Simulation summary

PBEsol run on CsHgBiF6 [P312, No. 149] (remark: without LO-TO splitting) finished: highest zone-center phonon frequency = 406 cm⁻¹
r²SCAN+SOC run on A15 Nb3Bi finished: density of states within about 0.4 eV of the Fermi level = 0.564 states/eV per atom
PBEsol run on AlInGa4P2Sb4 [Cm, No. 8] finished: formation energy = -0.11 eV per atom
r2SCAN run on Nb2MoRu [Fm-3m, No. 225] (remark: without LO-TO splitting) finished: highest zone-center phonon frequency = 230 cm⁻¹
PET-MAD-S 1.6 (machine-learned potential) run on VMoSi3Ge [Cm], +4.5% biaxial strain in the (100) plane finished: volume = 14.3 Å³ per atom
PBEsol run on Ni2CuAl2 [P3m1] finished: density of states within about 0.2 eV of the Fermi level = 0.551 states/eV per atom, shear modulus (Hill average) = 57.25 GPa, Young's modulus (Hill average) = 152.0 GPa, elastic constant C11 = 238.2 GPa, elastic constant C12 = 117.8 GPa, elastic constant C13 = 77.33 GPa
r2SCAN run on La2GaTe [P4/mmm, No. 123] finished: formation energy = -1.18 eV per atom
PBEsol run on KNaCa2F2Br4 [Amm2, No. 38] finished: volume = 26.7 Å³ per atom
GFN1-xTB (tight binding) run on Ga2AlBAs4 [P3m1, No. 156] (remark: without LO-TO splitting) finished: highest zone-center phonon frequency = 598 cm⁻¹
r2SCAN run on SrMgO2 [I4_1/amd, No. 141] finished: volume = 13.5 Å³ per atom
r²SCAN+D3(BJ) run on AsSeCl [C2/m, No. 12], at 1 GPa finished: calculated smallest direct gap = 1.353 eV
r2SCAN run on Sr2AgAu4Sb3 [P-4m2], on the lattice of Ba2AgAu4Sb3 finished: mean distance to the nearest neighbour = 2.917 Å, mean distance from the Sr site to its 16 nearest neighbours = 3.683 Å
r2SCAN run on Ca2LaS3 [P-3m1, No. 164] finished: volume = 23.9 Å³ per atom
PET-OMat-S (machine-learned potential) run on Cr3Bi2 [R-3m, No. 166] finished: formation energy = 0.46 eV per atom
PBEsol run on MgScCu4 [F-43m, No. 216] finished: resistivity at 300 K = 13.8 μΩ cm
r2SCAN run on brookite TiO2 [Pbca] finished: static dielectric constant = 61.5 [experiment: static permittivity = 78 (brookite, mean over directions)]
HSE06+D3 run on bromine monochloride [Cmcm, No. 63] finished: calculated band gap = 3.21 eV
mBEEF run on Ca5Mg [P-62m, No. 189] (remark: doubtful: the average over energy may be far from the value at the Fermi level itself, and can even change the other way) finished: density of states within about 0.2 eV of the Fermi level = 0.850 states/eV per atom
PBEsol run on Y3OsZn2 [P4/mmm] finished: formation energy = -0.29 eV per atom
PBEsol run on W2Rh2CuAl3 [P4mm, No. 99] finished: lowest optical phonon at the zone centre (negative if imaginary) = 108.5 cm⁻¹, resistivity from phonons at 300 K (in the basal plane) = 40.21 μΩ cm, resistivity from phonons at 300 K (along c) = 104.6 μΩ cm, electron-phonon coupling constant λ = 0.365, electrons' mean free path at 300 K = 3.953 nm
PBEsol run on zinc-blende BP [F-43m] finished: volume = 11.5 Å³ per atom [experiment: volume = 11.77 Å³/atom (diffraction)]
PBEsol run on SrSbAs2 [C2/m] finished: volume = 27.2 Å³ per atom
PET-OMat-S (machine-learned potential) run on Al3AsSb2 [Imm2] finished: bulk modulus = 54 GPa
r²SCAN+SOC run on BaRh2Mg3 [P6/mmm, No. 191] finished: density of states within about 0.2 eV of the Fermi level = 0.404 states/eV per atom